DFT results

Within PET-OMat-S (machine-learned potential), ordered Mg0.75Hg0.25Te (#215) (+3% uniaxial strain along [001], other dimensions held) is found to have a strain energy per atom of 4.402 meV per atom and a uniaxial stress σ (positive in tension) of 1.306 GPa. Within TM, HfMnFeP2 (#22) is found to have a volume of 12.5 Å³ per atom. Within HISS, NbMo4Pt2Ru (P-4m2) is found to have a volume of 15.3 Å³ per atom. copper selenophosphate (#215) was studied in rSCAN, where its volume equals 20.6 Å³ per atom. Experiment gives Cu3PSe4 (Pmn21) a volume of 20.45 Å³/atom (diffraction). Within r2SCAN, NaZnSeH (#166) (+0.75% biaxial strain in the (11-20) plane) is found to have a calculated smallest valence-to-conduction band gap at the same k-point of 2.743 eV. Ca4Co4BCSi2 (#12) was studied in PET-OMat-S (machine-learned potential), where its v_t (polycrystal) equals 2.922 km s⁻¹ and its Θ_D (elastic) equals 374.8 K. NbMoN2 (Pnnm) was studied in PBEsol, where its calculated band gap equals 0.00 eV. Within r2SCAN, ScTaTi2P2 (#107) is found to have a ρ_calc of 6.836 g cm⁻³, an average distance from each atom to its closest neighbor of 2.605 Å, a unit-cell parameter a of 3.639 Å, a cell parameter along the c axis of 14.07 Å and an avg. NN distance at the Ta site (5 neighbors) of 2.657 Å. Within HSE06, MgPb4S4Se (#12) is found to have a unit-cell parameter a of 13.78 Å, a b of 4.142 Å, a cell parameter along the c axis of 10.32 Å, a ρ_calc of 6.889 g cm⁻³, an average distance from each atom to its closest neighbor of 2.759 Å and a β (conventional cell) of 119.8 degrees. Au5AgGa (#123) was studied in HSE06 (remark: doubtful: it includes the strain energy of another functional's geometry), where its ΔH_f equals -0.07 eV per atom. L12 MnPt3 (Pm-3m) (+2% biaxial strain in the (111) plane, other dimensions held) was studied in PBEsol+SOC, where its density of states within about 0.2 eV of the Fermi energy equals 0.890 states/eV per atom, its maximum atom-resolved spin moment equals 3.775 μB and its largest magnitude of the atomic orbital moment μ_L equals 0.014 μB. As measured, unstrained MnPt3 (Cu3Au type, Pm-3m) has an ordered moment of 3.64 μB (for Mn, ordered state). Sc2RuPd (#123) was studied in PBEsol+SOC, where its density of states within about 0.2 eV of the Fermi energy equals 0.307 states/eV per atom. Within SOGGA, MoCo (#123) is found to have a volume of 12.4 Å³ per atom. Within PBEsol, NaRuPb2O6 (#146) is found to have a volume of 13.5 Å³ per atom. Within PBEsol, CdSiF6 (#148) (+1% biaxial strain in the (10-10) plane) is found to have a volume of 12.9 Å³ per atom. SnSi2Ge3 (#156) (-1% biaxial strain in the (0001) plane) was studied in PBEsol, where its density of states within about 0.2 eV of the Fermi energy equals 0.112 states/eV per atom, its strain energy per atom equals 2.458 meV per atom and its direction-averaged in-plane stress σ_ip (positive for tension) equals -1.522 GPa. Within PBEsol, Ga4PN3 (Pm-3m) is found to have a volume of 11.4 Å³ per atom. Within PET-OMat-S (machine-learned potential), HfTiSi (#189) is found to have a compression modulus of 138 GPa. Within MACE-MPA-0 (machine-learned potential), NaLi2O3 (R32) (remark: doubtful: the cell and its end members may not have kept one structure) is found to have a mixing energy relative to LiO and NaO in the P-6m2 structure of 104.0 meV per atom. Within PBEsol+SOC, trinickel silicide (#221) is found to have a density of states within about 0.2 eV of the Fermi energy of 0.562 states/eV per atom and a mean carrier speed at the Fermi energy of 1.472 10⁵ m/s. Within PBEsol, NbZr2CN2 (Imm2) is found to have a calculated band gap of 0.00 eV. In4PNSb2 (Amm2) was studied in PBEsol, where its volume equals 26.6 Å³ per atom. NbPt2 (#63) was studied in PBEsol, where its volume equals 15.7 Å³ per atom. In experiments on NbPt2 (Immm), the volume is 15.60 Å³/atom (diffraction). Heusler ZrPd2Al was studied in EAM (force field), where its volume equals 17.9 Å³ per atom.